Simulation summary

Compound & Space group & System & lab value & Method & Remark & Result \\
\hline
scheelite-type BaWO4 & I41/a & - & - & GW (G₀W₀@r²SCAN) & - & calculated largest gap near EF 7.213 eV; calculated electronic gap between occupied and empty levels 7.213 eV \\
monoclinic HfO2 & P21/c & Br substituting for O (3-fold site), 1 in 16 & undoped HfO2 (monoclinic, P21/c): band gap = 6.0 eV (approximate) & HSE06 & - & calculated largest gap near EF 3.715 eV; calculated electronic gap between occupied and empty levels 1.116 eV; total spin moment ms of the cell 1 Bohr magnetons; largest local spin magnetic moment μ_spin 0.195 Bohr magnetons \\
ZnSr2O2I2 & - & sulfur replacing oxygen in a sheet, substitution level 1/8 & - & HSEsol & - & calculated largest gap near EF 2.766 eV; calculated electronic gap between occupied and empty levels 2.766 eV \\
Cd5MgS6 & R3 & - & - & PBEsol & - & calculated largest gap near EF 1.421 eV; calculated electronic gap between occupied and empty levels 1.421 eV \\
NiSrTeO6 & P312 & neutral interstitial argon, supercell size: 27 atoms & - & DD-r²SCANH & - & calculated largest gap near EF 3.203 eV; calculated electronic gap between occupied and empty levels 3.203 eV \\
USeO5 & P21/m & nitrogen replacing oxygen (site 1 of 3), substitution level 1/20 & - & mBEEF & - & calculated largest gap near EF 1.558 eV; calculated electronic gap between occupied and empty levels 1.558 eV \\
TaCu2TlS4 & Pm & niobium replacing tantalum, substitution level 1/4 & - & HSE06 & - & calculated largest gap near EF 2.772 eV; calculated electronic gap between occupied and empty levels 2.772 eV \\
Al2In3Sb5 & Cm & - & - & HSE06 & - & calculated largest gap near EF 0.902 eV; calculated electronic gap between occupied and empty levels 0.902 eV \\
CuAgCs2O4 & Amm2 & - & - & LDA+U & - & calculated largest gap near EF 1.097 eV; calculated electronic gap between occupied and empty levels 1.097 eV \\
TaVRuAl & F-43m & neutral V-on-Ru antisite, 32-atom cell & - & HSE06 & doubtful & calculated largest gap near EF 0.771 eV; calculated electronic gap between occupied and empty levels 0.771 eV; total spin moment ms of the cell 21 Bohr magnetons; largest local spin magnetic moment μ_spin 2.433 Bohr magnetons \\
KBiSeTe & R3m & - & - & RS-DDH & - & calculated largest gap near EF 1.836 eV; calculated electronic gap between occupied and empty levels 1.836 eV \\
CaSrNF & R3m & - & - & HISS & - & calculated largest gap near EF 3.346 eV; calculated electronic gap between occupied and empty levels 3.346 eV \\
Na3Rb2Br5 & C2/m & neutral vacant rubidium site, supercell size: 30 atoms & - & HSE06 & - & calculated largest gap near EF 5.038 eV; calculated electronic gap between occupied and empty levels 0.000 eV; total spin moment ms of the cell 1 Bohr magnetons; largest local spin magnetic moment μ_spin 0.137 Bohr magnetons \\
zircon-type ZrSiO4 & - & lithium replacing silicon, substitution level 1/6 & undoped ZrSiO4 (I41/amd): band gap = 7.1 eV (estimate from synchrotron-excited luminescence spectra) & r²SCAN0 & - & calculated largest gap near EF 3.769 eV; calculated electronic gap between occupied and empty levels 0.000 eV; total spin moment ms of the cell 3 Bohr magnetons; largest local spin magnetic moment μ_spin 0.577 Bohr magnetons \\
Ga2Al4P3As3 & P3m1 & Hg substituting for Al (site 4 of 4), 1 in 16 & - & PBEsol & doubtful: the moment doesn't fit the electron count, so bands are partly filled on this k-mesh & calculated largest gap near EF 1.051 eV; calculated electronic gap between occupied and empty levels 0.000 eV \\
PbGa2Br6 & R3 & tin replacing gallium (site 1 of 2), substitution level 1/8 & - & DD-r²SCANH & doubtful & calculated largest gap near EF 2.347 eV \\